Calculated properties

* YCo2As2 (I4/mmm): HSE06 net spin moment 0.40 μB per atom
* HfGeSeTe3 (Cmc21): PET-OMAD-S+D3(BJ) (machine-learned potential) cell volume per atom 25.4 Å³/atom
* trigonal Sr$_{2}$MgTe$_{3}$ (P-3m1, #164), P-3m1 order with 33% unlike pairs: HSE06 cell length a 4.544 Å, c lattice constant 11.21 Å, ρ 4.825 g/cm³, mean distance to the closest neighbouring atom 3.178 Å
* CdSnP$_{2}$ chalcopyrite, +2% biaxial strain in the (100) plane, other dimensions held: GLLB-SC computed direct band gap 0.859 eV [observed: unstrained CdSnP2 (I-42d): band gap 1.17 eV]
* monoclinic NaLaZr$_{2}$O$_{6}$ (C2/c, #15): HSE06 computed bandgap energy 5.35 eV
* orthorhombic CS$_{2}$ (Cmce, #64), at 4 GPa: rVV10 cell volume per atom 19.8 Å³/atom
* CoNiFe6 (Cmmm), +2.25% shear strain between [010] and [100]: r²SCAN DOS near E$_{F}$ (about ±0.2 eV) 0.593 states/eV per atom, near-E$_{F}$ spin polarization -55.90 %, max. atomic spin moment m$_{s}$ 2.855 Bohr magnetons, strain energy 2.205 meV atom⁻¹, shear stress τ 2.713 GPa
* orthorhombic H$_{3}$GaNF$_{3}$ (Aem2, #39), +1.5% biaxial strain in the (010) plane: WC cell volume per atom 9.1 Å³/atom [observed: unstrained H3GaNF3 (Aem2): volume 9.14 Å³/atom (diffraction)]
* rhombohedral PbNiC$_{2}$O$_{6}$ (R-3m, #166), at 7.5 GPa: LAK m$_{h}$* (harmonic average over directions) 3.121 mₑ, max. atomic spin moment m$_{s}$ 1.743 Bohr magnetons
* cubic PbMoF$_{6}$ (Fm-3m, #225): PET-OMat-S (machine-learned potential) arithmetic mean of the Voigt and Reuss shear moduli 15.19 GPa, polycrystalline Young's modulus (Hill) 41.23 GPa, total-energy difference E − E_R-3m -46.22 meV atom⁻¹, Hill-averaged Poisson ratio 0.357
* rhombohedral AgIn$_{2}$H$_{7}$ (R-3m, #166): r²SCAN enthalpy of formation 0.51 eV atom⁻¹
* tetragonal CsTl$_{2}$TaSe$_{4}$ (I-42m, #121): PBEsol elastic tensor component C$_{13}$ 6.32 GPa, elastic tensor component C$_{33}$ 30.22 GPa, elastic tensor component C$_{44}$ 2.69 GPa, Hill-averaged Poisson ratio 0.353, polycrystalline longitudinal sound velocity 2.048 km/s
* hexagonal ScAuIn (P-62m, #189): HSE06 DOS near E$_{F}$ (about ±0.2 eV) 0.189 states/eV per atom
* monoclinic Hf$_{2}$TiTe$_{6}$ (C2/m, #12): rev-vdW-DF2 cell volume per atom 28.8 Å³/atom
* monoclinic SrMg$_{2}$F$_{6}$ (C2/m, #12): RPA@r²SCAN enthalpy of formation -3.91 eV atom⁻¹
* SrCaTi2O6 (I-42m), on the lattice of SrCaHf2O6: r²SCAN mean distance to the closest neighbouring atom 2.162 Å, mean Ti-site bond distance (CN = 6) 2.034 Å
* rhombohedral ordered Hg$_{0.8}$Zn$_{0.2}$Se$_{0.2}$Te$_{0.8}$ (R3m, #160): mBEEF (remark: doubtful: it includes the strain energy of another functional's geometry) enthalpy of formation -0.28 eV atom⁻¹
* trigonal BaAl$_{2}$Ti$_{2}$O$_{8}$ (P-3, #147): HSEsol computed bandgap energy 6.48 eV
* orthorhombic Ti$_{2}$BiSb$_{3}$ (Fmm2, #42): PBEsol enthalpy of formation -0.40 eV atom⁻¹
* Co2Fe2Ni3 (Cm): PBEsol enthalpy of formation -0.01 eV atom⁻¹
* trigonal V$_{3}$Se$_{4}$Te$_{2}$ (P3m1, #156), spins alternating (11-20) planes: rev-vdW-DF2 (remark: doubtful: the cells may differ in a second way, such as a distortion that only some of them made, so their differences needn't come from the stated change) relative energy vs. FM start 9.39 meV per V atom
* CdAl4Sb4O (R3m): r²SCAN (remark: doubtful: the gap is so narrow that the bands may be inverted) average electron effective mass 0.09 mₑ
* C4H10Cl2N10Zn (C2/c), +1.2% biaxial strain in the (001) plane: PBEsol+D3(BJ) computed bandgap energy 4.40 eV
* FeSCl (C2/m): rev-vdW-DF2+SOC net spin moment 0.35 μB per atom
* monoclinic Sr$_{2}$Mo$_{2}$CP$_{2}$ (C2/m, #12): LDA DOS near E$_{F}$ (about ±0.2 eV) 0.681 states/eV per atom
* C14H18Ag2Cl4N2 (C2/m), +1.5% biaxial strain in the (001) plane: HISS computed direct band gap 1.933 eV, m$_{h}$* (harmonic average over directions) 3.272 mₑ
* orthorhombic W$_{3}$B$_{4}$ (Immm, #71): HISS+SOC DOS near E$_{F}$ (about ±0.2 eV) 0.291 states/eV per atom
* tetragonal RaCr$_{2}$Bi$_{2}$ (I4/mmm, #139), +2% biaxial strain in the (110) plane: PBEsol net spin moment 0.00 μB per atom
* rhombohedral CaP$_{2}$GeO$_{6}$ (R-3, #148), on the lattice of CaB2GeO6: MN12-SX (remark: doubtful: the cells may be in different spin or electronic states, so their differences needn't come from the stated change) computed bandgap energy 4.31 eV
* triclinic SeS (P1, #1), +3% biaxial strain in the (001) plane, other dimensions held: LDA (remark: doubtful) m$_{h}$* (harmonic average over directions) 0.992 mₑ
* rhombohedral YGaCO (R-3m, #166): r²SCAN Debye temperature (elastic) 583.4 K
* cubic Na$_{3}$SbSe$_{4}$, at 6 GPa: LDA cell volume per atom 21.0 Å³/atom [observed: Na3SbSe4 (I-43m) at ambient pressure: volume 26.38 Å³/atom (diffraction)]